Calculated properties

Co2 Ir1 Ni1 in P3m1, trigonal, uniaxial [1-100] strain of +1%, laterally clamped by GGA-PBE => N(E) within ~0.2 eV of E_F 1.318 states/eV per atom, degree of spin polarisation around E_F -25.79 %, highest spin magnetic moment among all atomic sites 1.750 μB, energy difference ΔE with respect to the unstrained lattice 1.405 meV per atom, σ (uniaxial, tension positive) 3.879 GPa
Ga1 N6 Y5 in P-6m2, hexagonal by PET-OMat-S (machine-learned potential) (remark: without LO-TO splitting) => highest optical phonon frequency at Γ 691 cm⁻¹
Li2MnSnS4 in I-42m by DFT-LDA => E_f -0.92 eV/atom
C1 O4 Si1 in P4/nbm, tetragonal by MACE-MPA-0 (machine-learned potential) => lowest Γ-point phonon frequency excluding acoustic modes (imaginary reported as negative) -99.30 cm⁻¹
FeNi2 in I4/mmm, +2.4% biaxial strain in the (001) plane by GGA-PBE => magnetic moment 1.27 μB/atom; vs expt.: unstrained FeNi2 (alloy, Fm-3m): saturation moment per atom 1.444 μB (2 K, SQUID)
Cd1 S3 Se3 Zn5 in Cm, monoclinic by SevenNet-0 (machine-learned potential) => lowest Γ-point phonon frequency excluding acoustic modes (imaginary reported as negative) 53.88 cm⁻¹
ordered In1.5Ga0.5O3 in R3, rhombohedral, uniaxial [0001] strain of +2.4%, laterally clamped by GGA-PBE => mean distance to the closest neighbouring atom 2.089 angstrom, minimum first-shell distance around O 2.006 angstrom, maximum first-shell O–neighbour separation r_max 2.329 angstrom
cristobalite-type boron phosphate in I-4, tetragonal by HSE06@PBE => theoretical min. direct gap 9.626 eV
ordered Cd0.6Hg0.2Zn0.2S in Cm, monoclinic by MACE-MPA-0 (machine-learned potential) => E_f -0.57 eV/atom
B3 In1 N4 in P-43m, cubic by GGA-PBE => harmonic average of the effective mass of holes over crystal directions 0.968 mₑ, G_VRH 140.6 GPa, modulus of elasticity (Hill average) 357.4 GPa, stiffness matrix element C11 438.1 GPa, stiffness matrix element C12 170.9 GPa
AuBr, sheet, +2% biaxial strain in its plane by SevenNet-l3i5 (machine-learned potential) (remark: doubtful: it relaxed to a cell whose proportions differ from the given one's by over 8%) => energy difference ΔE with respect to the unstrained lattice 1.807 meV per atom, average in-plane stress σ_2D (+ tensile, − compressive) 0.272 N/m
Li in Im-3m by PET-OMAD-S (machine-learned potential) => atomic volume 20.2 Å³/atom; vs expt.: volume 21.05 Å³/atom (20 K, diffraction)